Simulation summary

Within r²SCAN+rVV10, a Co substitutional on Os (CoOs) in Y₄OsBr₄ (C2/c) (1 of 4 replaced) is found to have a net spin moment of the cell of 1 μB and a largest spin moment on one atom of 1.580 μB.

A (0001) thin film of Hf₂Se (thickness ≈ 12 Å, Zr substituted for the outermost Hf) was studied in PBEsol, where its work function equals 4.3 eV.

A two-dimensional (2D) nanosheet of ordered SnS₁.₅Te₀.₅ (C2/m) (number of layers: 1) was studied in rVV10, where its ionization potential equals 6.1 eV.

Within LDA, a (010)-oriented surface of Zn₂HfO₄ (Pbam) (slab thickness = 4.8 Å) is found to have an ionization potential of 6.2 eV.

A neutral Ni-on-Si antisite in Ni2Si (Pmmn) (36-atom cell) was studied in HSE06, where its density of states within about 0.4 eV of the Fermi level equals 0.387 states/eV per atom.

Within EAM (force field), Co₃Ni₂ (R3̄m) is found to have a bulk modulus of 178 GPa.

The neutral Rh vacancy (VRh) (next to 2 Cr and 10 Rh) in CrRh₇ (Fm3̄m) (32 atoms/cell) was studied in PBEsol, where its density of states within about 0.4 eV of the Fermi level equals 1.180 states/eV per atom, its spin polarisation near the Fermi level equals 14.35 %, its net spin moment of the cell equals 6.962 μB and its largest spin moment on one atom equals 2.311 μB.

Within PBEsol, YSc₅P₆ (C2/m) is found to have a density of states within about 0.4 eV of the Fermi level of 0.146 states/eV per atom.

ZrWCoSi₂ (I4̄m2) was studied in SevenNet-0 (machine-learned potential), where its lowest optical phonon at the zone centre (negative if imaginary) equals 115.8 cm⁻¹.

A (100)-oriented surface of La₂NBi (P4/nmm) (slab thickness = 9.5 Å) was studied in BEEF-vdW, where its electron affinity equals 2.7 eV.

Within HSE03, a Ti substitutional on Ca (TiCa) in Ca₂PdIn₈ (P4/mmm) (doped with 25% titanium) is found to have a density of states within about 0.4 eV of the Fermi level of 0.375 states/eV per atom.

Within r²SCAN, the neutral Sn vacancy (VSn) in SrMnSn (P4/nmm) (24-atom supercell, referenced to the pure elements) is found to have a formation energy of 3.1 eV.

Within r²SCAN+D3(BJ), a (110)-oriented surface of NaCaP (F4̄3m) (slab thickness = 19.0 Å) is found to have an ionization potential of 4.0 eV.

Within r²SCAN, LaRhSi₂ (Cmcm) (remark: doubtful: it includes the strain energy of another functional's geometry) is found to have a formation energy of -1.0 eV/atom.

Within PET-OMat-S (machine-learned potential), a Si substitutional on Al (SiAl) in Cs₂LiAlCl₆ (Fm3̄m) (1 of 4 replaced) is found to have a substitution energy of 3.3 eV.

Within HSE06, Rb₃HCl₂ (P3̄m1) is found to have a volume of 34 Å³/atom.

Within LDA, C substituting for N (6-fold site) in Ca3NbN3 (Cmcm) (1 in 12) (remark: doubtful) is found to have a net spin moment of the cell of 0.332 μB and a largest spin moment on one atom of 0.131 μB.

Within PET-MAD-S 1.6 (machine-learned potential), Sc₄Ga₂AlBN₈ (P1) is found to have a volume of 11 Å³/atom.

Within TM, zinc-blende FeN (F-43m) is found to have a volume of 9 Å³/atom. Experimentally, FeN (F-43m) has a volume of 9.99 Å³/atom (diffraction).

A (100)-oriented surface of La₆ZnIn (I4/mmm) (slab thickness = 7.9 Å) was studied in r²SCAN, where its density of states within about 0.2 eV of the Fermi level equals 1.105 states/eV per atom.

Within r²SCAN+D3(BJ), the (11-20) surface of Cu3Al4 (R-3m) (7.0 Å film) is found to have a surface energy of 1.6 J/m2.

Within HSE06, the (001) surface of LiPoO2Br (P21/m) (7.2 Å film) is found to have a computed smallest direct gap of 2.924 eV.

The (100) surface of MgHg4Se5 (I-4m2) (6.5 Å film) was studied in N12-SX, where its electron affinity equals 4.1 eV.

LaPd4Al2 (I4/mmm) was studied in M06-SX, where its density of states within about 0.4 eV of the Fermi level equals 0.313 states/eV per atom.